{"compound": "AlGa3O6", "space_group": "R3, no. 146", "method": "PBE", "mean atomic volume [Å³ per atom]": 9.8}
{"compound": "β-Li3PO4", "space_group": "Pmn21", "system": "+0.8% uniaxial strain along [001]", "method": "MACE-MPA-0 (machine-learned potential)", "mean atomic volume [Å³ per atom]": 10.2, "experiment": "unstrained Li3PO4 (Pmn21): volume 9.72 Å³/atom (diffraction)"}
{"compound": "K2Br3", "space_group": "R-3c, no. 167", "system": "2 GPa", "method": "r2SCAN", "mean atomic volume [Å³ per atom]": 31.4}
{"compound": "NbPtSi", "space_group": "F-43m", "method": "MACE-MPA-0 (machine-learned potential)", "mean atomic volume [Å³ per atom]": 17.8, "experiment": "NbPtSi (Pnma): volume 15.00 Å³/atom (diffraction)"}
{"compound": "RuLaSr2O6", "space_group": "R-3, no. 148", "method": "PBE", "mean atomic volume [Å³ per atom]": 15.1}
{"compound": "Al2GaInP4", "space_group": "Cm, no. 8", "method": "r2SCAN", "mean atomic volume [Å³ per atom]": 21.6}
{"compound": "SnGeSb4Se8", "space_group": "P2/m, no. 10", "method": "PET-OMat-S (machine-learned potential)", "mean atomic volume [Å³ per atom]": 26.0}
{"compound": "ZnMgO2", "space_group": "P-4m2, no. 115", "method": "PBE", "mean atomic volume [Å³ per atom]": 12.3}
{"compound": "SnNi4Hf", "space_group": "F-43m, no. 216", "method": "PBEsol", "mean atomic volume [Å³ per atom]": 13.2}
{"compound": "Al6WTa", "space_group": "P4/mmm, no. 123", "method": "PBEsol", "mean atomic volume [Å³ per atom]": 15.3}
{"compound": "TaAl2", "space_group": "P6222", "system": "at 4 GPa", "method": "PBEsol", "mean atomic volume [Å³ per atom]": 16.0}
{"compound": "CdI2-type PtSe2", "method": "LDA", "mean atomic volume [Å³ per atom]": 19.3, "experiment": "volume 20.18 Å³/atom (diffraction)"}
{"compound": "AgZr2", "space_group": "I4/mmm", "method": "PBE", "mean atomic volume [Å³ per atom]": 21.5, "experiment": "volume 21.08 Å³/atom (diffraction)"}
{"compound": "TiMoCo6", "space_group": "P-6m2", "method": "EAM (force field)", "mean atomic volume [Å³ per atom]": 12.4}
{"compound": "ZnReTaMg", "space_group": "F-43m, no. 216", "method": "MACE-MPA-0 (machine-learned potential)", "mean atomic volume [Å³ per atom]": 15.8}
{"compound": "Sn5C3Ge2", "space_group": "Imm2, no. 44", "method": "LDA", "mean atomic volume [Å³ per atom]": 19.2}
{"compound": "YZr2", "space_group": "R-3m, no. 166", "method": "PET-MAD-S 1.6 (machine-learned potential)", "mean atomic volume [Å³ per atom]": 26.0}
{"compound": "AlGaNSb", "space_group": "P3m1, no. 156", "method": "PET-OMat-S (machine-learned potential)", "mean atomic volume [Å³ per atom]": 18.4}
{"compound": "Ta2NbCo9", "space_group": "P4/mmm", "method": "SevenNet-0 (machine-learned potential)", "mean atomic volume [Å³ per atom]": 12.1}
{"compound": "AlScYN3", "space_group": "P3m1, no. 156", "method": "PET-OMAD-S+D3(BJ) (machine-learned potential)", "mean atomic volume [Å³ per atom]": 10.9}
{"compound": "Ti4CN3", "space_group": "Pm-3m, no. 221", "system": "7.5 GPa", "method": "BLYP", "mean atomic volume [Å³ per atom]": 9.8}
{"compound": "Ni2Fe", "space_group": "I4/mmm, no. 139", "system": "(001)-plane biaxial strain: +1.6%", "method": "SevenNet-0 (machine-learned potential)", "mean atomic volume [Å³ per atom]": 10.9}
{"compound": "Mg3CdO4", "space_group": "Cm, no. 8", "method": "SevenNet-0 (machine-learned potential)", "mean atomic volume [Å³ per atom]": 13.4}
{"compound": "Nb3Sb", "space_group": "Pm-3n, no. 223", "system": "(001)-plane biaxial strain: -3.6%", "method": "AM05", "mean atomic volume [Å³ per atom]": 17.2, "experiment": "unstrained Nb3Sb (Pm-3n): volume 18.24 Å³/atom (diffraction)"}